tetragonal Cd1 P2 [I4$_{1}$22, No. 98] | HSE06@PBE | calculated band gap 1.28 eV [observed: Cd1 P2 (P43212): band gap = 2.02 eV (single crystal, 293 K)]
monoclinic Ge1 Pt2 Si3 Ti2 [Pm, No. 6] | optB86b-vdW | calculated band gap 0.00 eV
orthorhombic C2 Mn1 Ta1 [Amm2, No. 38] | DFT (r2SCAN) | density of states within about 0.2 eV of the Fermi level 0.639 states/eV per atom | mean Fermi velocity 3.350 10⁵ m/s | spin polarisation near the Fermi level -11.59 % | largest spin moment on one atom 2.346 μB
tetragonal O2 Sb1 Tl1 [P4mm, No. 99], -0.75% equibiaxial strain in (001) | MACE-MPA-0+D3(BJ) (machine-learned potential) | energy relative to the unstrained cell 0.778 meV/atom | mean in-plane stress, positive in tension -0.839 GPa
orthorhombic Al1 Cu2 Ir1 [Cmmm, No. 65] | DFT (PBE) | density of states within about 0.2 eV of the Fermi level 0.566 states/eV per atom | mean Fermi velocity 4.156 10⁵ m/s
stishovite (SiO2) [P42/mnm] | DFT (PBEsol) | shear modulus (Hill average) 207.5 GPa | Young's modulus (Hill average) 502.2 GPa | elastic constant C11 409.0 GPa | elastic constant C12 211.8 GPa | elastic constant C13 177.2 GPa [observed: shear modulus = 217 GPa (stishovite), Young's modulus = 536.16 GPa (stishovite, 298 K, isotropic aggregate average from single-crystal elastic constants), C11 = 453 GPa (stishovite (rutile structure), 298 K), C12 = 211 GPa (stishovite (rutile structure), 298 K), C13 = 204 GPa (stishovite, Brillouin scattering)]
cubic perovskite KNbO$_{3}$, +0.75% shear, axes [001] and [110] | DFT (PBE) | calculated band gap 1.50 eV
Se1 Te1 V1, 2D sheet | DFT-LDA (remark: doubtful) | density of states within about 0.2 eV of the Fermi level 0.674 states/eV per atom | spin polarisation near the Fermi level -1.15 %
L12 NbZn3 [Pm-3m] | PET-OMat-S (machine-learned potential) | shear modulus (Hill average) 70.07 GPa | Young's modulus (Hill average) 176.9 GPa | elastic constant C11 188.6 GPa | elastic constant C12 91.84 GPa | elastic constant C44 89.84 GPa | Poisson's ratio (Hill average) 0.262
Y2Sc2AlInN6 [P2/m], -1.5% biaxial strain in the (001) plane | DFT (r2SCAN) (remark: doubtful) | hole mass (harmonic mean over directions) 0.486 m_e
Ti2NbVN4 [R3m], -1.5% biaxial strain in the (10-10) plane | DFT (PBEsol) | volume 9.2 Å³/atom
Li1 S4 Ta2, 2D sheet | revPBE | calculated band gap 0.00 eV
trigonal ordered MgS$_{0.5}$Se$_{0.5}$ [P3m1, No. 156] | DFT (PBE) | lowest optical phonon at the zone centre (negative if imaginary) 45.25 cm⁻¹ | mean electronic relative permittivity 4.345 | long-wavelength refractive index (mean over directions) 2.084 | birefringence (extraordinary less ordinary index) 0.008
LiLaRu2O6 [P4/mmm], at 20 GPa | DFT (PBE) (remark: doubtful) | magnetic moment 0.07 μB/atom
orthorhombic Mo1 Ta1 Ti1 W1 [Cmm2, No. 35], -1.6% equibiaxial strain in (010) | DFT (PBE) | volume 16.3 Å³/atom
cubic Ge1 In1 [Pm$\bar{3}$m, No. 221] | SevenNet-0 (machine-learned potential) | elastic constant C11 45.43 GPa | elastic constant C12 49.99 GPa | elastic constant C44 2.59 GPa
Sn2GeSi3N8 [Pm], -2% biaxial strain in the (010) plane | DFT-LDA | electron effective mass 0.36 m_e
Ga3AgSn [R3m] | DFT (PBEsol) | density 7.467 g/cm³ | mean distance to the nearest neighbour 2.734 Å | lattice constant a 3.331 Å | lattice constant c 30.25 Å | mean distance from the Ga site to its 12 nearest neighbours 3.033 Å
tetragonal B2 Co1 Fe1 [I$\bar{4}$m2, No. 119] | PW91 | magnetic moment 0.38 μB/atom
Ta2O5 [Pbam], -3% biaxial strain in the (001) plane, other dimensions held | DFT (PBEsol) | mean distance to the nearest neighbour 1.860 Å | shortest distance from O to its first shell of neighbours 1.814 Å | longest distance from O to its first shell of neighbours 2.019 Å
tetragonal Ge1 S2 [P4$_{2}$/mnm, No. 136] | DFT-LDA | volume 19.6 Å³/atom [observed: Ge1 S2 (I-42d): volume = 22.88 Å³/atom (diffraction)]
SnGeSb4Te8 [P1] | GLLB-SC (remark: doubtful) | electron effective mass 0.23 m_e
wurtzite GaAs [P6$_{3}$mc, No. 186] | PBE+D4 | shear modulus (Hill average) 42.21 GPa | Young's modulus (Hill average) 105.4 GPa | energy relative to the zinc blende structure 13.55 meV/atom | Poisson's ratio (Hill average) 0.249 | Vickers hardness (empirical estimate) 6.374 GPa [observed: GaAs (F-43m): shear modulus = 48.7 GPa, Young's modulus = 116 GPa, Knoop hardness = 7.35 GPa (Knoop microindentation); GaAs (sphalerite, F-43m): Poisson's ratio = 0.29]
trigonal Fe8 Hf3 Nb1 [P3m1, No. 156], +0.8% uniaxial strain parallel to [0001] | LAK | density of states within about 0.4 eV of the Fermi level 0.518 states/eV per atom | spin polarisation near the Fermi level 17.94 % | largest spin moment on one atom 2.649 μB
rhombohedral Hg3 Pb1 S4 [R3m, No. 160] | DFT (PBE) (remark: doubtful: it includes the strain energy of another functional's geometry) | formation energy -0.33 eV/atom
rhombohedral Al1 Ga1 O3 [R3, No. 146] | MACE-MPA-0 (machine-learned potential) | volume 9.3 Å³/atom
rhombohedral Hg1 Se1 Te1 Zn1 [R3m, No. 160], -2% equibiaxial strain in (10$\bar{1}$0) | DFT-LDA | energy relative to the unstrained cell 5.459 meV/atom | mean in-plane stress, positive in tension -1.596 GPa
rhombohedral Li2 Mn3 Ni1 O8 [R3m, No. 160] | vdW-DF-cx | magnetic moment 0.49 μB/atom [observed: LiNi0.5Mn1.5O4 (alloy, spinel): saturation moment per atom = 0.469 μB (4.2 K)]
tetragonal ordered In$_{0.5}$Al$_{0.5}$Sb [P$\bar{4}$m2, No. 115], +1% uniaxial strain parallel to [100] | PBE0 | calculated band gap 1.88 eV
trigonal Ga1 In2 P3 [P3m1, No. 156], +3.6% shear, axes [1$\bar{1}$00] and [11$\bar{2}$0] | MACE-MPA-0 (machine-learned potential) | energy relative to the unstrained cell 3.376 meV/atom | shear stress 1.211 GPa
tetragonal Fe1 Mn1 Ni3 Pt3 [P$\bar{4}$m2, No. 115], -3% equibiaxial strain in (001) | DFT (PBE) | volume 12.9 Å³/atom
monoclinic C2 Ge8 Si1 Sn1 [Cm, No. 8], -0.8% equibiaxial strain in (010) | r²SCAN+rVV10 | density of states within about 0.4 eV of the Fermi level 0.077 states/eV per atom